Calculated properties

simple cubic Sn | DFT-PBE | atomic volume 29.5 Å³/atom [lab value: Sn (I41/amd): volume = 27.06 Å³/atom (298 K, diffraction)]
Li2LaIn (Fm-3m) | DFT-PBE | formation energy per atom -0.33 eV atom⁻¹
SnGeSi10 (Cm) | GLLB-SC | hole effective mass (harmonic mean over directions) 0.227 m_e
CdSnS2 (P4mm) | LAK (remark: doubtful) | DOS near E_F (about ±0.2 eV) 0.032 states/eV per atom